Simulation summary

PBE predicts that AgTe (space group F-43m) (remark: without LO-TO splitting) has a top zone-centre optical mode of 132 cm^-1.
PBE+D3 predicts that Ga3P2As (space group P3m1) has a directional harmonic mean hole mass ⟨1/m_h*⟩⁻¹ of 0.148 m_0.
HSE06 predicts that HfSnO4 (space group Cmmm) ((001)-plane biaxial strain: +3%) has a calculated VBM–CBM gap of 3.57 eV.
LDA predicts that Hf5Nb2N7 (space group C2/m) has a N(E) within ~0.4 eV of E_F of 0.291 states/eV per atom.
r²SCAN+rVV10 gives manganese thiophosphate (space group C2/m) (uniaxial strain ∥ [010]: +1.5%) a calculated minimum vertical band gap of 2.011 eV. Measurements on unstrained MnPS3 (C2/m) find a band gap of 3.0 eV.
PBEsol predicts that MnCoFe2 (space group C2/m) (under +3.38% shear between [100] and [010]) (remark: doubtful) has a N(E) within ~0.2 eV of E_F of 1.577 states/eV per atom, an average Fermi velocity of 2.473 10⁵ m/s, a spin polarization P close to the Fermi level of 1.10 %, a largest local magnetic moment (spin contribution) of 1.243 μ_B, a strain energy of 3.947 meV/atom and a τ of 3.582 GPa.
PBE gives rhombohedral LaAlO3 (space group R-3c) (-1% biaxial strain in the (0001) plane) a strain energy of 2.926 meV/atom and a mean in-plane stress σ_∥ (positive = tensile) of -4.243 GPa.
PBEsol gives ordered Nb0.8Ta0.2N (space group I4/mmm) (remark: doubtful: it includes the strain energy of another functional's geometry) a heat of formation of -1.37 eV/atom.
PBE gives LiCuS (space group P63/mmc) (remark: without LO-TO splitting) a top zone-centre optical mode of 347 cm^-1.
PET-OMAD-S+D3(BJ) (machine-learned potential) predicts that Y2Sc3GaN6 (space group C2/m) has a heat of formation of -1.75 eV/atom.
PBEsol predicts that VFe2Co (space group P4/mmm) (remark: doubtful) has a unit cell dimension a of 2.863 Å, a c lattice constant of 5.438 Å, a ρ of 8.252 g/cm^3, a nearest-neighbor distance averaged over all atoms of 2.437 Å, a shortest Co–X distance (X in the first shell) of 2.441 Å and a longest Co bond length in the first coordination shell of 2.863 Å.
GFN1-xTB (tight binding) gives In7N2P3As2 (space group Cm) (-1% biaxial strain in the (010) plane) a volume per atom of 23.2 A^3/atom.
r²SCAN+rVV10 predicts that CdSn2ZnO4 (space group Imm2) (under 6 GPa pressure) has a calculated VBM–CBM gap of 0.41 eV.
PBE predicts that a 2D sheet of diantimony tritelluride (remark: without LO-TO splitting) has a top zone-centre optical mode of 169 cm^-1.
PBE gives Pb2TiTaO6 (space group P4/mmm) (uniaxial strain ∥ [100]: -0.5%) a N(E) within ~0.2 eV of E_F of 0.302 states/eV per atom, a spin polarization P close to the Fermi level of 29.02 %, a strain energy of 0.269 meV/atom and a tension-positive uniaxial stress of -1.292 GPa.
LDA gives NbMo (space group Cmmm) a volume per atom of 15.9 A^3/atom.
PET-OMat-S (machine-learned potential) gives LiAuCuIn (space group F-43m) (remark: without LO-TO splitting) a top zone-centre optical mode of 347 cm^-1.
RPBE gives InGaAl2O6 (space group R3) (+2% uniaxial strain along [0001], other dimensions held) a strain energy of 3.841 meV/atom and a tension-positive uniaxial stress of 5.899 GPa.
MACE-MPA-0 (machine-learned potential) gives W4Nb3 (space group C2/m) a volume per atom of 16.9 A^3/atom.
PBEsol gives RbCuTiN2 (space group P-4m2) a heat of formation of -0.64 eV/atom.
PET-OMAD-S (machine-learned potential) gives CuGaCd (space group Pmmm) a K_0 of 78 GPa.
PBEsol predicts that In5BN6 (space group P31m) has an elastic stiffness c44 of 63.51 GPa, a Hill-averaged Poisson ratio of 0.308, a polycrystalline longitudinal sound velocity of 6.002 km/s, a transverse acoustic velocity v_T in polycrystalline form of 3.159 km/s and a θ_D from the mean sound velocity of 443.4 K.
SevenNet-l3i5 (machine-learned potential) predicts that kappa-Fe3AlC ((110)-plane biaxial strain: -0.75%) has a strain energy of 1.138 meV/atom and a mean in-plane stress σ_∥ (positive = tensile) of -2.309 GPa.
PET-OMat-S (machine-learned potential) predicts that InGaSbAs (space group Pmm2) has a volume per atom of 29.9 A^3/atom.